[DFT (PBE)] Pb2ZrTiO6 (Amm2): cell volume per atom = 14 Å³/atom
[DFT (LDA)] TiGe2 (Immm): cell volume per atom = 15 Å³/atom; vs measured: TiGe2 (Fddd): volume = 15.97 Å³/atom (diffraction)
[vdW-DF-cx] In2Ga2AsSb3 (Imm2), 0.5 GPa: density of states within about 0.2 eV of the Fermi energy = 0.493 states/eV per atom
[DFT (LDA)] HfVSe4 (P-3m1): density of states within about 0.4 eV of the Fermi energy = 0.514 states/eV per atom, DOS spin polarization near E_F = 44.49 %, maximum spin magnetic moment on a single atom = 1.041 μ_B
[DFT (PBE)] Mn6AuZnN2 (P4/mmm) (remark: doubtful: it includes the strain energy of another functional's geometry): E_f = -0.2 eV/atom
[DFT (PBE)] TaWCo6 (P-6m2), +1% isotropic strain within the (10-10) plane: density of states within about 0.2 eV of the Fermi energy = 0.814 states/eV per atom, DOS spin polarization near E_F = 3.48 %, maximum spin magnetic moment on a single atom = 0.457 μ_B, energy relative to the unstrained structure = 3.070 meV atom⁻¹, average in-plane normal stress (+ tensile, − compressive) = 4.538 GPa
[r2SCAN+rVV10] B2NP (P-3m1), 1 GPa: density of states within about 0.2 eV of the Fermi energy = 0.089 states/eV per atom
[HSE06@PBE] WTe2, 2D slab, -1.6% in-plane uniaxial strain perpendicular to the shortest lattice vector (remark: doubtful: the step to a band edge, which was taken from another method's bands, may not hold here): calculated min. direct gap = 1.883 eV
[SevenNet-0 (machine-learned potential)] Sn3S4Se2 (C2/m), ordering with C2/m symmetry, 50% of pairs unlike (remark: doubtful: it includes the strain energy of another functional's geometry): E − E(C2/m order, 39% unlike pairs) = 1.450 meV atom⁻¹
[SevenNet-l3i5 (machine-learned potential)] ScAlN2 (Pmc21), ordering with Pm symmetry, 67% of pairs unlike: cell volume per atom = 12 Å³/atom
[DFT (PBE)] TiTaCSi (R3m), 6 GPa: change in cell volume = -3.079 %
[PBE+D3(BJ)] SnMoS2Se2 (P3m1), +1.6% biaxial strain in the (0001) plane, other dimensions held: average nearest-neighbour interatomic distance = 2.567 Å, d_min(S–first shell) = 2.478 Å, maximum distance from S to its first-shell neighbors = 2.585 Å
[MACE-MPA-0 (machine-learned potential)] KCu3MnS4 (P-43m) (remark: without LO-TO splitting): top zone-centre optical mode = 386 cm⁻¹
[PET-OMat-S (machine-learned potential)] InP, uniaxial strain ε = -1% along [110]: cell volume per atom = 26 Å³/atom; vs measured: unstrained InP (F-43m): volume = 25.41 Å³/atom (diffraction)
[DFT (LDA)] CsCdF3 (Pm-3m), on the lattice of CsPbF3: average nearest-neighbour interatomic distance = 2.554 Å, mean distance d_avg of the 6 nearest atoms from the Cd site = 2.359 Å
[DFT (PBEsol)] Al2Cu (I4/mmm), 9 GPa: unit-cell parameter a = 2.698 Å, lattice parameter c = 10.94 Å, theoretical density = 4.902 g/cc, average nearest-neighbour interatomic distance = 2.555 Å, d_min(Al–first shell) = 2.555 Å, maximum distance from Al to its first-shell neighbors = 2.816 Å; vs measured: Al2Cu (θ', tetragonal, I4/mmm) at ambient pressure: a = 4.04, c = 5.8 Å (precipitate in Al-Li alloys); Al2Cu (θ, I4/mcm) at ambient pressure: density = 4.27 g/cm³
[SevenNet-l3i5 (machine-learned potential)] Co3Ni2Ru (P-3m1): E_f = 0.0 eV/atom
[DFT (PBE)] BiSeCl (Pnma), at 6 GPa: ε_s = 23
[PET-OMat-S (machine-learned potential)] HfZr3O8 (P-4m2), +1.5% isotropic strain within the (001) plane: energy relative to the unstrained structure = 8.479 meV atom⁻¹, average in-plane normal stress (+ tensile, − compressive) = 7.675 GPa
[DFT (PBEsol)] Mo2TiNbN4 (Pmmm), keeping the Hf2TiNbN4 lattice: density of states within about 0.2 eV of the Fermi energy = 0.666 states/eV per atom
[PBE+rVV10L] PbAl2ZrO6 (I-42m), at 5 GPa: calculated min. direct gap = 2.772 eV
[vdW-DF-C09] HfPtS4 (P2/m), -1% isotropic strain within the (100) plane: calculated band-gap energy = 0.5 eV
[rev-vdW-DF2] WMoS2Te2 (P-6m2): unit-cell parameter a = 3.344 Å, lattice parameter c = 13.20 Å, theoretical density = 7.782 g/cc, average nearest-neighbour interatomic distance = 2.583 Å
[DFT (PBE)] Mg4ZrSiO8 (C2/m): E_f = -2.8 eV/atom